Formula, Space group, System, Functional, Remark, Result, experiment
L12 PtNi₃, Pm3̄m, -, DFT (PBE), -, total magnetic moment per atom 0.63 μ_B/atom, "saturation moment per atom = 0.415 μB (Cu3Au type, 0 K, ordered state)"
Y₇AlN₈ (yttrium aluminum nitride), Cm, -, DFT-LDA, doubtful: it includes the strain energy of another functional's geometry, formation enthalpy -1.88 eV atom⁻¹, -
SnGe₃O₈, Cmmm, -, rigid-ion Morse (force field), -, mean atomic volume 10.0 Å^3/atom, -
PbZn₅STe₅, P3m1, -, HSEsol, -, theoretical E_gap 0.76 eV, -
HfZr₂VN₄ (hafnium zirconium vanadium nitride), Pmm2, -, r2SCAN meta-GGA, -, formation enthalpy -1.81 eV atom⁻¹, -
intermetallic TiCo, Pm3̄m, -, DFT (PBE), doubtful, mean atomic volume 13.1 Å^3/atom, -
AlBNAs, P-6m2, at 4.5 GPa, PBE+D3(BJ), without LO-TO splitting, highest phonon wavenumber at q = 0 (without LO–TO splitting) 983 1/cm, -
tetragonal lead(II) titanate, -, +0.8% biaxial strain in the (001) plane, revTPSS, -, mean atomic volume 12.5 Å^3/atom, "unstrained PbTiO3 (P4mm): volume = 12.67 Å³/atom (158 K, diffraction)"